{"compound": "NbPd2", "space_group": "I4/mmm", "method": "PET-OMat-S (machine-learned potential)", "lowest optical phonon at the zone centre (negative if imaginary) [cm⁻¹]": 147.5}
{"compound": "Si5C", "space_group": "P3m1, trigonal", "system": "+1.6% biaxial strain parallel to (0001)", "method": "PBEsol", "lowest optical phonon at the zone centre (negative if imaginary) [cm⁻¹]": 96.16}
{"compound": "Pb3MgS2Se2", "space_group": "R3m, rhombohedral", "method": "r2SCAN", "lowest optical phonon at the zone centre (negative if imaginary) [cm⁻¹]": 36.50}
{"compound": "NbTlO4", "space_group": "P2/c, monoclinic", "method": "r2SCAN+D3(BJ)", "lowest optical phonon at the zone centre (negative if imaginary) [cm⁻¹]": 85.11, "mean electronic relative permittivity": 5.820, "long-wavelength refractive index (mean over directions)": 2.412}
{"compound": "AlZnPO", "space_group": "Pca2_1, orthorhombic", "method": "PBEsol", "lowest optical phonon at the zone centre (negative if imaginary) [cm⁻¹]": 88.62, "mean electronic relative permittivity": 7.548, "long-wavelength refractive index (mean over directions)": 2.747}
{"compound": "CoLaSr", "space_group": "Cmcm, orthorhombic", "method": "HSE06", "lowest optical phonon at the zone centre (negative if imaginary) [cm⁻¹]": 30.08}
{"compound": "SrCuGe3", "space_group": "I4mm", "system": "on the lattice of SrPtGe3", "method": "SevenNet-0 (machine-learned potential)", "lowest optical phonon at the zone centre (negative if imaginary) [cm⁻¹]": 57.47}
{"compound": "Al7As4Sb3", "space_group": "R3m", "method": "r2SCAN", "lowest optical phonon at the zone centre (negative if imaginary) [cm⁻¹]": 35.29, "mean lattice thermal conductivity at 300 K [W/(m K)]": 35.09, "lattice thermal conductivity across the c axis at 300 K [W/(m K)]": 41.70, "lattice thermal conductivity along the c axis at 300 K [W/(m K)]": 21.86, "mean lattice thermal conductivity at 300 K with a single isotope of each element [W/(m K)]": 35.64}
{"compound": "fluorite-type Ga2Pt", "system": "+1% uniaxial strain parallel to [001]", "method": "PBEsol", "lowest optical phonon at the zone centre (negative if imaginary) [cm⁻¹]": 165.3, "resistivity from phonons at 300 K (in the basal plane) [μΩ cm]": 11.48, "resistivity from phonons at 300 K (along c) [μΩ cm]": 10.92, "electron-phonon coupling constant λ": 0.673, "electrons' mean free path at 300 K [nm]": 7.644, "expt.": "unstrained Ga2Pt (Fm-3m): resistivity = 19.05 μΩ cm (single crystal, 293 K, four-probe)"}
{"compound": "InZn2Ca", "space_group": "Fm-3m, cubic", "method": "WC", "lowest optical phonon at the zone centre (negative if imaginary) [cm⁻¹]": 113.2}
{"compound": "Sc2Se3", "space_group": "C2/m, monoclinic", "method": "PBEsol", "lowest optical phonon at the zone centre (negative if imaginary) [cm⁻¹]": 92.81}
{"compound": "NaTlCdS2", "space_group": "C2/m", "method": "r2SCAN", "lowest optical phonon at the zone centre (negative if imaginary) [cm⁻¹]": 31.61, "mean electronic relative permittivity": 5.651, "long-wavelength refractive index (mean over directions)": 2.377}
{"compound": "Sr4BiAs", "space_group": "Cmcm", "method": "r2SCAN", "lowest optical phonon at the zone centre (negative if imaginary) [cm⁻¹]": -29.59}
{"compound": "Ta3W2Ni", "space_group": "P4/mmm", "method": "r2SCAN", "lowest optical phonon at the zone centre (negative if imaginary) [cm⁻¹]": 68.82}
{"compound": "HgCd2MgS4", "space_group": "I-42m, tetragonal", "method": "PBEsol", "lowest optical phonon at the zone centre (negative if imaginary) [cm⁻¹]": 42.12}
{"compound": "AgMgRbTe2", "space_group": "I-4m2, tetragonal", "system": "+1% uniaxial strain parallel to [001]", "method": "PBEsol", "lowest optical phonon at the zone centre (negative if imaginary) [cm⁻¹]": 47.15, "mean electronic relative permittivity": 6.318, "long-wavelength refractive index (mean over directions)": 2.514}